Simulation summary

## GaAlPSb in R3m, (11-20) surface, 8.2 Å film
PBE0@PBE results
calculated minimum direct band gap: 2.388 eV

## GST124 in R3m, 2D sheet, layer number N = 1
rev-vdW-DF2 results
remark: doubtful
EA: 4.37 eV

## Ga3PO7 in R3m
TASK results
calculated band gap: 5.65 eV

## NiZn in C2/m
PET-OMat-S (machine-learned potential) results
cell volume per atom: 12.0 Å³/atom
measured: NiZn (Pm-3m): volume 12.30 Å³/atom (diffraction)

## HfTiSi2 in P2_1/m, (010) slab, film thickness 5.6 Å
optB88-vdW results
work function φ: 4.14 eV

## NiO8Cl2 in R-3, 2D sheet, layer number N = 1
LDA+U results
maximum site-projected spin moment: 1.703 μ_B

## Hf3TiS8 in P2/m
r²SCAN+D3(BJ) results
average interlayer spacing: 5.824 Å

## η-TiNi3 in P6_3/mmc
GGA-PBEsol results
cell volume per atom: 11.2 Å³/atom
measured: volume 11.67 Å³/atom (diffraction)

## In2Ga4Se3S3 in Cm, sheet, 2 layers
PBE+D3(BJ) results
remark: doubtful
EA: 4.41 eV

## CuS2 in Pa-3, (001) surface, 8.6 Å film
GGA-PBEsol results
DOS near EF (about ±0.2 eV): 0.570 states/eV per atom

## YInSc3N5 in Cm
PET-MAD-S 1.6 (machine-learned potential) results
polycrystalline transverse sound velocity: 4.754 km s⁻¹
θD^el: 678.5 K

## MoP2 in C2/m, (100) surface, 14.7 Å film
GGA-PBEsol results
DOS near EF (about ±0.2 eV): 0.341 states/eV per atom

## Al2GaP2As in P3m1
DFT-LDA results
E_form: -0.48 eV per atom

## WMoTe4 in Pmn21, sheet, 1 layer
PBE+D3(BJ) results
mean nearest-neighbor separation: 2.740 Å
out-of-plane distance between the outermost atoms: 4.170 Å
unit cell dimension a: 3.437 Å
unit-cell edge length b: 6.282 Å

## TiTaGe2Si2 in F222
GGA-PBEsol results
cell volume per atom: 14.9 Å³/atom

## MnZnPd2 in Pmmm, (110) slab, film thickness 6.7 Å
GGA-PBE results
work function φ: 4.62 eV

## InGa2Sb2As in P3m1, (11-20) slab, film thickness 8.6 Å
GGA-PBE results
calculated minimum direct band gap: 0.911 eV

## In3Ga3As2P4 in Cm
MACE-MPA-0 (machine-learned potential) results
bulk modulus: 65 GPa

## titanium monosilicide in Cmmm, (100) slab, film thickness 9.1 Å
GGA-PBEsol results
DOS near EF (about ±0.2 eV): 0.839 states/eV per atom

## PbSi2Ge3 in I-4m2, (100) surface, 6.2 Å film
DFT-LDA results
calculated band gap: 0.00 eV

## In2AlAs2Sb in Imm2, (010) slab, film thickness 8.6 Å
GGA-PBEsol results
mean nearest-neighbor separation: 2.594 Å
extent of the slab's atomic coordinates along the surface normal: 7.153 Å
closest atom–atom distance: 2.509 Å

## Fe2AsI in P4mm, 2D sheet, 3 monolayers
rev-vdW-DF2 results
net spin moment: 1.16 μB per atom

## WMo3S7Se in P3m1, neutral Mo_W, 48 atoms/cell
PBE+D3(BJ) results
calculated largest Eg near the Fermi energy: 0.579 eV
calculated energy gap between occupied and unoccupied states: 0.579 eV

## MnP2SnS6 in C2, 2D sheet, 2 monolayers
DFT-LDA results
electron effective mass: 2.32 m0